Benchmark for C6H6ONBr (P21)

### Volume
| source | value | notes |
|---|---|---|
| rVV10 | 10.44 Å³/atom | calculated |
| SevenNet-l3i5+D3(BJ) (machine-learned potential) | 10.37 Å³/atom | calculated |
| HSE06+D3(BJ) | 10.75 Å³/atom | calculated |
| r2SCAN+D3(BJ) | 10.48 Å³/atom | calculated |
| r2SCAN+rVV10 | 10.32 Å³/atom | calculated |
| experiment | 11.13 Å³/atom | 293 K, diffraction |